{"compound": "BaZnO2", "space_group": "R-3m", "system": "at 2 GPa", "method": "PET-OMAD-S (machine-learned potential)", "volume [Å³ per atom]": 21.1, "expt.": "BaZnO2 (P3121) at ambient pressure: volume = 17.00 Å³/atom (diffraction)"}
{"compound": "Cu2Mg2Ba", "space_group": "No. 139", "method": "GGA-PBEsol", "volume [Å³ per atom]": 22.7}
{"compound": "InAgAuMg", "space_group": "No. 216", "method": "HSE06 hybrid DFT", "volume [Å³ per atom]": 18.8}
{"compound": "AuFe4Zr", "space_group": "No. 216", "system": "-1% biaxial strain in the (001) plane", "method": "r2SCAN meta-GGA", "volume [Å³ per atom]": 14.0}
{"compound": "AlGa2Tl2N5", "space_group": "No. 160", "method": "r2SCAN meta-GGA", "volume [Å³ per atom]": 13.4}
{"compound": "SnNiSb", "space_group": "No. 166", "method": "GGA-PBEsol", "volume [Å³ per atom]": 20.4}
{"compound": "Pb7SnSi4", "space_group": "No. 1", "method": "GGA-PBEsol", "volume [Å³ per atom]": 29.9}
{"compound": "SnSrSe2", "space_group": "No. 8", "method": "vdW-DF-C09", "remark": "doubtful", "volume [Å³ per atom]": 28.7}
{"compound": "AlSc3N4", "space_group": "No. 221", "system": "at 5 GPa", "method": "WC", "volume [Å³ per atom]": 10.4}
{"compound": "Zn3MgS2Se2", "space_group": "No. 5", "method": "GGA-PBEsol", "volume [Å³ per atom]": 21.6}
{"compound": "KHS", "space_group": "No. 107", "method": "r2SCAN meta-GGA", "volume [Å³ per atom]": 25.2}
{"compound": "AgZn3", "space_group": "No. 65", "method": "r2SCAN+D3(BJ)", "volume [Å³ per atom]": 14.5}
{"compound": "ThSeF2", "space_group": "No. 59", "method": "MS0", "volume [Å³ per atom]": 17.3}
{"compound": "2H-NbS2", "space_group": "No. 194", "method": "GFN1-xTB (tight binding)", "remark": "doubtful: it relaxed to a cell whose proportions differ from the given one's by over 8%", "volume [Å³ per atom]": 15.6}
{"compound": "LiO", "space_group": "No. 136", "system": "at 6 GPa", "method": "DFT-LDA", "volume [Å³ per atom]": 8.2, "expt.": "LiO (P63/mmc) at ambient pressure: volume = 8.37 Å³/atom (diffraction)"}
{"compound": "CuAgCaSi2", "space_group": "No. 119", "system": "at 4.5 GPa", "method": "r2SCAN-L", "volume [Å³ per atom]": 16.9}